Formula & Symmetry & System & experimental value & Method & Result \\
\hline
Ba$_{2}$Ni$_{4}$Sn$_{3}$Bi & P$\bar{4}$m2, No. 115 & - & - & DFT (r2SCAN) & DOS within ~0.2 eV of E$_{F}$ 0.646 states/eV per atom \\
Kr & R-3m & - & - & rVV10 & energy relative to hcp 0.01 meV atom⁻¹ \\
Li$_{2}$SnTe$_{3}$ & Cc, No. 9 & - & - & DFT-PBEsol & average volume per atom 32 Å^3/atom \\
TaIr$_{2}$ & Cmmm, No. 65 & -4.5% [100] uniaxial strain & - & PET-OMat-S (machine-learned potential) & average volume per atom 15 Å^3/atom \\
Ir$_{2}$CuAl & P4/mmm, No. 123 & - & - & PET-OMat-S (machine-learned potential) & lowest optical-branch frequency at the BZ center (negative for an imaginary mode) 71.92 cm^-1 \\
Sr$_{2}$In$_{6}$Ge & P$\bar{3}$m1, No. 164 & - & - & DFT-PBEsol & average volume per atom 27 Å^3/atom \\
C$_{6}$F$_{15}$P & R$\bar{3}$, No. 148 & at 4.5 GPa & C6F15P (R-3) at ambient pressure: a = 13.459, c = 10.811 Å (100 K, diffraction) & HSE06+D3 & cell parameter a 12.77 angstrom; c-axis lattice parameter 9.869 angstrom; density ρ 2.775 g/cm3; ⟨d$_{NN}$⟩ 1.361 angstrom; minimum distance from C to its nearest neighbors 1.324 angstrom; d$_{max}$ from C to its first coordination shell 1.352 angstrom \\
Nb$_{9}$AsO$_{25}$ & P4/n, No. 85 & -3% [110] uniaxial strain & - & r2SCAN+rVV10 & average volume per atom 13 Å^3/atom \\
RbKNaSb & P63mc & - & - & LC-ωPBE & average volume per atom 39 Å^3/atom \\
Sc$_{2}$Zr$_{3}$Co$_{2}$ & C2/m, No. 12 & at 4.5 GPa & - & hybrid DFT (HSE06) & average volume per atom 19 Å^3/atom \\
La$_{2}$CoPtC & P4/mmm, No. 123 & - & - & MACE-MPA-0 (machine-learned potential) & c$_{44}$ 8.53 GPa; Poisson's ratio (Hill) 0.372; aggregate compressional wave velocity V$_{P}$ 3.965 km s⁻¹; transverse elastic wave velocity in the polycrystal 1.790 km s⁻¹; Debye temperature from elastic constants 221.0 K \\
CdI2-type silicon disulfide & - & [0001]–[1$\bar{1}$00] shear strain: +4.5% & - & AK13 & computed E$_{gap}$ 2.3 eV \\
VRhTe & F$\bar{4}$3m, No. 216 & - & - & SevenNet-l3i5 (machine-learned potential) & G$_{VRH}$ 16.62 GPa; modulus of elasticity (Hill average) 46.94 GPa; c$_{11}$ 104.2 GPa; c$_{12}$ 82.00 GPa; c$_{44}$ 21.77 GPa; Poisson's ratio (Hill) 0.412 \\
NiSbSn & R$\bar{3}$m, No. 166 & - & - & DFT (LDA) & average volume per atom 20 Å^3/atom \\
monoclinic benzene (C$_{6}$H$_{6}$) & - & - & - & HSE06+BSE & E$_{b}$ (lowest direct exciton) 2.190 eV; excitation energy of the lowest-lying bright excitonic state 4.690 eV; n$_{BSE}$(589 nm) 1.838 \\
Mn2Ir2Co2GaSi & P-4m2 & - & - & MACE-MPA-0 (machine-learned potential) & average volume per atom 13 Å^3/atom \\